Sc2AsSb in P4/mmm, P2/m order with 67% unlike pairs by MACE-MPA-0 (machine-learned potential) -> volume 23.3 Å³ per atom
Ga3Al3N4As2 in P3m1, on the lattice of Ga3Al3N4P2 by HSE06 -> calculated band gap 0.00 eV
monoclinic Bi2Ge2S7 in C2/m by MACE-MPA-0 (machine-learned potential) -> formation energy -0.18 eV per atom
trigonal In3AlGa2P3Sb3 in P31m by PET-MAD-S 1.6 (machine-learned potential) -> formation energy -0.30 eV per atom
orthorhombic Fe11Si in Cmmm, ferromagnetic by r2SCAN (remark: doubtful) -> formation energy -0.08 eV per atom
tetragonal Ti4CoCu8Al3 in P4/mmm, under 4 GPa by PBEsol -> density of states within about 0.4 eV of the Fermi level 0.773 states/eV per atom, spin polarisation near the Fermi level -10.50 %, largest spin moment on one atom 1.239 μB
2H-WSe2 in P63/mmc, +1.12% shear strain between [1-100] and [11-20] by DD-RSH-CAM -> median energy of the optical transitions 4.819 eV
tetragonal Zr3Al2 in P4/mbm, under 10 GPa by r2SCAN -> reflectance at 589 nm 41.90 %, refractive index at 589 nm 2.779, extinction coefficient at 589 nm 2.203, refractive index at 193 nm 1.558, extinction coefficient at 193 nm 1.968
ZnAl2Se4 in R-3m, +3% biaxial strain in the (0001) plane, other dimensions held by vdW-DF-C09 -> calculated smallest direct gap 1.057 eV; vs experiment: unstrained ZnAl2Se4 (I-4): band gap 3.52 eV (13 K, optical energy gap)
cubic IrNi7 in Fm-3m by PBEsol -> volume 11.0 Å³ per atom
α-UH2O4, (100) in-plane biaxial strain of +3% by PBEsol+U+SOC -> hole mass (harmonic mean over directions) 1.343 m_e, energy relative to the unstrained cell 6.090 meV/atom, mean in-plane stress, positive in tension 2.726 GPa
trigonal TaW3S7Te in P3m1, +3% uniaxial strain parallel to [11-20] by rev-vdW-DF2 -> volume 19.5 Å³ per atom
WRu2Zn in P4/mmm by HSE06 -> calculated band gap 0.00 eV
tetragonal Sc3TaCo4 in P4/mmm, (001) in-plane biaxial strain of +2% by r2SCAN -> calculated band gap 0.00 eV
tetragonal MnCo2Ni9 in I4/mmm, I4/mmm chemical order, 67% hetero-pairs by PBEsol -> density of states within about 0.4 eV of the Fermi level 1.222 states/eV per atom, spin polarisation near the Fermi level -55.91 %, shear modulus (Hill average) 111.3 GPa, Young's modulus (Hill average) 286.4 GPa, highest zone-centre vibration of the computed cell 306.4 cm⁻¹, largest spin moment on one atom 3.159 μB
tetragonal HfTiCoIn in P4mm, -1% uniaxial strain parallel to [110] by PBEsol (remark: doubtful) -> magnetic moment 0.22 μB per atom